DFT results

marcasite-type ruthenium diarsenide
functional: r2SCAN0
a: 5.384 Å
b-axis lattice constant: 6.161 Å
c: 2.964 Å
experiment: a = 5.41, b = 6.17 Å (on the paper's own axes)

iridium diselenide (space group Pnma)
functional: rVV10
formation energy: -0.3 eV/atom